Q: What does hybrid DFT (HSE06) give for BiLuAg2S4 in R-3m, No. 166?
A: The calculated least direct gap is 2.12 eV.

Q: What does hybrid DFT (HSE06) give for Sb2OS2 in Pnma, No. 62?
A: The calculated least direct gap is 2.15 eV.

Task: estimate the DFT (PBE) result for CrCo2Cl7 in Cmcm, No. 63.
Answer: calculated least direct gap 0.68 eV

Measurements on Ga1.5Fe0.5O3 (alloy, C2/m) find a smallest direct gap of 3.68 eV (film, doped, optical transmission).
Q: What does hybrid DFT (HSE06) give for FeGa3O6 in Pm?
A: The calculated least direct gap is 3.47 eV.

Q: What does hybrid DFT (HSE06) give for HgAg2SiTe4 in Pmn21, No. 31?
A: The calculated least direct gap is 0.79 eV.

Q: What does r²SCAN+U give for Co2TeO6 in P21212, No. 18 (ISPIN = 1)?
A: The calculated least direct gap is 1.30 eV.

Task: estimate the hybrid DFT (HSE06) result for Li4CaAs2 in P63/mmc.
Answer: calculated least direct gap 1.95 eV

Task: estimate the hybrid DFT (HSE06) result for TaCuLi2Se4 in P-42m, No. 111.
Answer: calculated least direct gap 3.23 eV, density 4.21 g/cm³ and energy above competing phases 0 meV/atom